Calculated properties

PBE predicts that the (110) surface of Au in Fm-3m (10.1 Å film) (remark: doubtful: it includes the strain energy of another functional's geometry) has a surface energy γ of 0.9 J/m2. When Au (Fm-3m) is measured, the mean surface energy is 1.4 J/m² (solid-vapor).
PBEsol predicts that the (11-20) surface of ilmenite-type MgSnO3 in R-3 (5.3 Å film) has an electron affinity χ of 4.8 eV.
PET-OMat-S (machine-learned potential) predicts that FePtNi in No. 156 has a K0 of 195 GPa.
BLYP predicts that a P_{C} center (next to 1 In and 3 V) in InVC2 in No. 160 (7.14% P) (remark: doubtful: the moment doesn't fit the electron count, so bands are partly filled on this k-mesh) has a net spin magnetisation per cell of 0.531 μ_B and a largest on-site spin moment of 0.067 μ_B.
r2SCAN gives the half-Heusler ScPdSb(1 1 0) surface in No. 216 (11.1 Å film) a surface energy γ of 1.3 J/m2.
LDA gives the (1 0 0) face of TiO2(B) (17.3 Å film) an IP of 7.8 eV. In experiments on TiO2 (anatase, I41/amd), the ionisation energy is 7.3 eV (valence band maximum relative to vacuum).
PBE+D4 gives the (110) surface of rock-salt InN in Fm-3m (6.6 Å film) (remark: doubtful: it includes the strain energy of another functional's geometry) a surface energy γ of 1.8 J/m2.
PBEsol predicts that the SiC(1 0 0) surface in No. 12 (19.9 Å film) has a calculated min. direct gap of 0.647 eV. Experiment gives bulk SiC (cubic, F-43m) a smallest direct gap of 6.0 eV (300 K).
PET-MAD-S 1.6 (machine-learned potential) predicts that wurtzite CdS in No. 186 has an average volume per atom of 25 Å3/atom. In the lab, it shows a volume of 25.12 Å³/atom (diffraction).
HSE06 gives Ni4TiSiO8 in No. 216 a largest on-site spin moment of 1.691 μ_B.
PBEsol gives BaSrZrTiO6 in No. 25 a formation energy from the elements of -3.3 eV/atom.
WC predicts that CuAu-ordered Al0.5Ga0.5N (remark: doubtful: it includes the strain energy of another functional's geometry) has an alloy formation enthalpy from the F-43m parent compounds GaN and AlN of 0.731 meV per atom.
LAK predicts that a N_{O} center in ReO3-type WO3 (1 in 24) (remark: doubtful: it includes the strain energy of another functional's geometry) has an energy of substitution of 5.0 eV.
r2SCAN+rVV10 gives the delafossite PtCoO2(11-20) surface (8.6 Å film) a calculated energy band gap of 0.0 eV. Experimentally, bulk PtCoO2 (delafossite 3R, R-3m) has a band gap of 0 eV (metallic, no gap).
MACE-MPA-0 (machine-learned potential) predicts that the ZnSnN2(11-20) surface in No. 160 (5.1 Å film) has a surface energy γ of 1.2 J/m2.
PBE predicts that SiGeN2O in No. 4 has a formation energy from the elements of -1.0 eV/atom.